crystal & symmetry & system & functional & remark & result & experimental value \\
\hline
AlGe$_3$O$_8$ & Cmmm & - & r²SCAN+rVV10 & - & formation energy per atom -2.05 eV atom⁻¹ & - \\
ScRhSi & Pnma & - & DFT (PBEsol) & - & bulk modulus K 161 GPa & - \\
Al$_2$Si$_2$O$_7$ (010) & P$\bar{1}$ & - & r2SCAN meta-GGA & - & E$_{surf}$ 0.60 J/m^2 & - \\
CaCoIr$_3$Sn$_2$Sb$_{10}$ & P1 & - & r2SCAN meta-GGA & - & mass density 8.79 g/cc; energy above the lowest-energy combination of other phases 17 meV per atom; cohesive energy per atom 3.94 eV atom⁻¹ & - \\
NaCuF$_2$ (11$\bar{2}$0) & R$\bar{3}$m & - & r²SCAN+rVV10 & - & E$_{surf}$ 0.42 J/m^2 & - \\
Fe2Ga2As2O9 & Pbam & - & r²SCAN+U & - & mean atomic volume 12.4 Å^3/atom & - \\
Zr$_3$SnO$_8$ & P1 & - & a calculation of effective masses (r²SCAN on HSE06's structure, without spin-orbit coupling) & - & magnitude of the exchange splitting of the conduction band edge 0.00 eV; CB to CB+1 separation ΔE at the CBM k-point 0.81 eV; closest approach in energy of the top valence band to the next lower band around the VBM 0.04 eV; smallest principal effective mass of holes 1.60 mₑ; m$_h$* along the heaviest direction 19.19 mₑ; magnitude of the exchange splitting of the valence band edge 0.00 eV & - \\
TiTa$_3$ & C2/m & - & anisotropic Eliashberg theory in r²SCAN & - & anisotropic Migdal–Eliashberg critical temperature T$_c$ calculated with r²SCAN 11.2 K & - \\
beta-manganese(II) sulfide & - & - & r2SCAN meta-GGA & - & mean atomic volume 21.3 Å^3/atom & volume 21.95 Å³/atom (diffraction) \\
Mg6Pd3Sn & P4/mmm & - & r2SCAN meta-GGA & - & formation energy per atom -0.44 eV atom⁻¹ & - \\
CaHg$_2$ & P6/mmm & - & r2SCAN meta-GGA & - & G 20 GPa; Young's modulus E 53 GPa & - \\
MgTiSb2O8 & Cmmm & (100) surface & r2SCAN meta-GGA & - & ionisation energy 8.05 eV & - \\
Ta$_4$As$_3$ & C2/m & - & r²SCAN+rVV10 & - & formation energy per atom -0.52 eV atom⁻¹ & - \\
copper thiophosphate & I$\bar{4}$2m & - & r2SCAN meta-GGA & - & computed band gap 1.26 eV & - \\
ZnB4Se3 & P-43m & - & DD-r²SCANH with spin-orbit coupling & - & DD-r2SCANH minimum direct gap minus fundamental gap 0.10 eV & - \\
HfNbO3N & P21 & - & HSE06 hybrid DFT & without LO-TO splitting & highest Γ-point phonon frequency 810 cm^-1 & - \\
SnGeO4 & Cmmm & temperature: 300 & r²SCAN+rVV10 & - & phonon thermal conductivity κ$_{ph}$ in the direction where it is highest, from the Boltzmann equation with r2SCAN at room temperature 39.33 W/m-K; mean κ$_{lat}$ at room temperature with no phonon–isotope scattering (r2SCAN phonon BTE) 35.48 W/m-K; four-phonon scattering fraction for heat-carrying modes at room temperature from the Boltzmann transport equation with r2SCAN 4.0 %; Λ at κ$_{cum}$/κ$_L$ = 0.5 (r2SCAN phonon BTE, 300 K) 64.9 nm; a-axis lattice thermal conductivity at room temperature (r2SCAN, phonon BTE) 36.14 W/m-K; b-axis lattice thermal conductivity at room temperature from the Boltzmann transport equation with r2SCAN 26.74 W/m-K & - \\
SiC$_4$ & Pn$\bar{3}$m & - & HSE06 hybrid DFT & - & computed band gap 4.69 eV & - \\
ErOI & P4/nmm & - & HSE06 hybrid DFT & 4f levels left out & computed band gap 4.34 eV & - \\
CaSc$_2$Hf$_3$Pt$_4$Sn$_3$Bi$_2$Te & P$\bar{4}$m2 & - & r2SCAN meta-GGA & - & formation energy per atom -1.11 eV atom⁻¹ & - \\
Si$_3$P$_2$ & C2/m & - & HSE06 hybrid DFT & - & computed minimum direct band gap 2.01 eV; mass density 2.13 g/cc; energy above the lowest-energy combination of other phases 32 meV per atom & - \\
Zn$_2$Ga$_2$O$_5$ & Cm & - & DD-r²SCANH with spin-orbit coupling & - & DD-r2SCANH minimum direct gap minus fundamental gap 0.00 eV & - \\
AgCuHgGeTe$_4$ & I$\bar{4}$ & - & r²SCAN+rVV10 & - & mass density 6.64 g/cc; energy above the lowest-energy combination of other phases 8 meV per atom; cohesive energy per atom 2.87 eV atom⁻¹; electronic DOS g(E$_F$) 0.03 per eV per atom & - \\
HgBeTe2 & Pna21 & - & r²SCAN+rVV10 & - & mass density 6.97 g/cc; energy above the lowest-energy combination of other phases 14 meV per atom; cohesive energy per atom 2.71 eV atom⁻¹ & - \\